{"compound": "Sr5Bi2O2", "space_group": "P4/mmm", "system": "substitutional Cl on the O site (ClO), 1 out of 8", "method": "optB88-vdW", "remark": "doubtful: it includes the strain energy of another functional's geometry", "substitution energy [eV]": 2.19}
{"compound": "Zr2N2O", "space_group": "Immm", "system": "V substituting for Zr, under +3% of biaxial strain in the (100) plane (on the ordered crystal's own axes), 10% V", "method": "GW (G0W0@r2SCAN)", "remark": "doubtful", "calculated largest energy gap near the Fermi level [eV]": 1.464}
{"compound": "Ga4Al4PAs7", "space_group": "R3", "system": "Ge substituting for Al (site 2 of 2), 1 in 8", "method": "DFT-LDA", "calculated energy separation between the highest filled and lowest empty states [eV]": 0.000}
{"compound": "Pt4Au(101) slab", "space_group": "I4/m", "system": "10.0 Å thick film", "method": "r2SCAN+SOC", "E_vac − EF [eV]": 5.21}
{"compound": "Pd3Cu13", "space_group": "Amm2", "system": "neutral antisite Pd on the Cu sublattice (PdCu) (site 3 of 7), Pd-rich environment, 32 atoms per supercell", "method": "DFT (PBEsol)", "energy of formation [eV]": -0.13}
{"compound": "Fe2Co3", "system": "(0001)-oriented film, ~8 Å thick ({111} of the parent cubic lattice), outermost Co replaced by Ni", "method": "PBEsol+SOC", "net spin moment [Bohr magnetons per atom]": 1.89}
{"compound": "Sc4Ru3Ga", "space_group": "R-3m", "method": "DFT (r2SCAN)", "mean atomic volume [Å³/atom]": 16.8}
{"compound": "Au3Ag", "space_group": "Cmmm", "system": "neutral Au vacancy (VAu) (next to 4 Ag and 8 Au), periodic cell with 32 atoms", "method": "WC", "electronic DOS in a window of about ±0.4 eV centered on the Fermi energy [states/eV per atom]": 0.270}
{"compound": "NbPd3Zn2(110) slab", "space_group": "P4/mmm", "system": "8.0 Å thick film", "method": "hybrid DFT (HSE06)", "E_vac − EF [eV]": 4.27}
{"compound": "CrTiCN(100) slab", "space_group": "P4mm", "system": "10.3 Å thick film", "method": "DFT (PBEsol)", "E_vac − EF [eV]": 4.18}
{"compound": "CaPS3", "space_group": "C2/m", "method": "rev-vdW-DF2", "lowest photon energy hν with α ≥ 10 μm⁻¹ [eV]": 3.566, "reflectance (589 nm) [%]": 19.42, "real part of the complex refractive index at 589 nm": 2.576, "extinction coefficient κ (λ = 589 nm)": 0.000, "real part of the complex refractive index at 193 nm": 2.052, "extinction coefficient κ (λ = 193 nm)": 1.454}
{"compound": "InGaSb2", "space_group": "Pmn21", "system": "substitutional Hg on the In site (HgIn) (site 2 of 2), 1 out of 8", "method": "SevenNet-l3i5 (machine-learned potential)", "substitution energy [eV]": 0.20}
{"compound": "NiAgZn4", "space_group": "C2/m", "system": "(100) surface, 4.3 Å film", "method": "hybrid DFT (HSE06)", "calculated Eg [eV]": 0.00}
{"compound": "ZrCoNiSn", "space_group": "F-43m", "system": "(110) surface, 6.6 Å film", "method": "DFT (r2SCAN)", "surface energy [J/m2]": 1.51}
{"compound": "CoGa2Al6(001) slab", "space_group": "Immm", "system": "18.7 Å thick film", "method": "DFT (PBEsol)", "surface energy [J/m2]": 1.01}
{"compound": "Sr2Pd3ZnSi4", "space_group": "C222", "system": "substitutional Cu on the Pd site (CuPd) (4-fold site), 1 out of 9", "method": "BEEF-vdW", "remark": "doubtful: it includes the strain energy of another functional's geometry", "substitution energy [eV]": 0.94}
{"compound": "HfSiC2(010) slab", "space_group": "Pmc21", "system": "18.6 Å thick film", "method": "DFT-LDA", "remark": "doubtful: it includes the strain energy of another functional's geometry", "surface energy [J/m2]": 2.38}
{"compound": "infinite-layer LaNiO2", "system": "substitutional C on the O site (CO), 1 out of 16", "method": "DFT (r2SCAN)", "remark": "doubtful", "substitution energy [eV]": 5.92}
{"compound": "ε-Ag3Sn", "space_group": "Pmmn", "method": "DFT (PBEsol)", "ΔEf [eV/atom]": -0.05, "experimental value": "formation enthalpy = -18.76 kJ/mol (298.15 K, solid-state EMF at 327-427 K)"}
{"compound": "CrPdAs(10-10) slab", "space_group": "P-62m", "system": "5.6 Å thick film", "method": "DFT (PBEsol)", "average nearest-neighbor distance ⟨dNN⟩ [angstrom]": 2.464, "z_max − z_min of the slab's atomic positions [angstrom]": 3.874, "smallest interatomic separation [angstrom]": 2.430}
{"compound": "Y2SeSTe", "space_group": "Imm2", "method": "PET-OMAD-S (machine-learned potential)", "Voigt–Reuss–Hill shear modulus [GPa]": 23.89, "VRH-averaged elastic modulus E [GPa]": 60.59, "formation energy referenced to the Immm phases of Y2Se2Te and Y2S2Te [meV per atom]": 10.65, "Poisson's ratio (Hill)": 0.268, "longitudinal wave velocity of the polycrystalline aggregate [km/s]": 4.033, "transverse acoustic velocity vT in polycrystalline form [km/s]": 2.271}
{"compound": "La2Pt3InGa4", "space_group": "C222", "system": "substitutional Cd on the Ga site (CdGa) (site 1 of 3), 1 out of 12", "method": "rev-vdW-DF2", "electronic DOS in a window of about ±0.4 eV centered on the Fermi energy [states/eV per atom]": 0.572}
{"compound": "SrMgPt2Sn", "space_group": "I-4m2", "method": "DFT-LDA", "remark": "doubtful: it includes the strain energy of another functional's geometry", "ΔEf [eV/atom]": -0.81}
{"compound": "SrCuZn2Ga", "space_group": "Imm2", "method": "PET-MAD-S 1.6 (machine-learned potential)", "ΔEf [eV/atom]": -0.29}